First-principles data

formula, space group, functional, theoretical largest energy gap near the Fermi level [eV], theoretical HOMO-LUMO energy gap ΔEHL [eV], experiment
Cd3ZnO4, "Pmn21, #31", r²SCANh, 1.037, 1.037, "Cd3ZnO4 (alloy, Fm-3m): optical gap = 2.8 eV"